Calculated properties

When orthorhombic GaAlTe$_3$ (space group Cmc2$_1$, orthorhombic) is calculated with PET-OMat-S+D3(BJ) (machine-learned potential), the formation energy is -0.32 eV per atom.
We ran LDA on HgO2 (space group Pa-3) and found that its lowest optical phonon at the zone centre (negative if imaginary) is 32.09 cm⁻¹.
When monoclinic Ta$_2$Ca$_2$O$_7$ (space group C2/m, monoclinic) is calculated with evGW0@r2SCAN, the calculated band gap is 6.87 eV.
When trigonal MoTiCN (space group P-3m1, trigonal) is calculated with optB88-vdW, the volume is 10.3 Å³ per atom.
We ran PBEsol on monoclinic CdAg$_2$SiSeTe$_3$ (space group Cm, monoclinic) (biaxial ε$_∥$ = -2.4%, (100) plane) and found that its lowest optical phonon at the zone centre (negative if imaginary) is 16.39 cm⁻¹.
We ran AFQMC on monoclinic Al$_2$SeSCl$_2$ (space group Pm, monoclinic) and found that its cohesive energy is 4.056 eV/atom.
We ran vdW-DF2 on tetragonal SnSe$_2$ (space group I-42d, tetragonal) (under uniaxial strain of -3% in the [110] direction) (remark: doubtful: it relaxed to a cell whose proportions differ from the given one's by over 8%) and found that its volume is 34.7 Å³ per atom. In the lab, unstrained SnSe2 (P-3m1) shows a volume of 25.64 Å³/atom (diffraction).
We ran PBEsol on LaAu4Pd (space group F-43m) and found that its density of states within about 0.2 eV of the Fermi level is 0.531 states/eV per atom, its shear modulus (Hill average) is 42.35 GPa, its Young's modulus (Hill average) is 115.2 GPa, its elastic constant C11 is 186.8 GPa, its elastic constant C12 is 112.8 GPa and its elastic constant C44 is 46.32 GPa.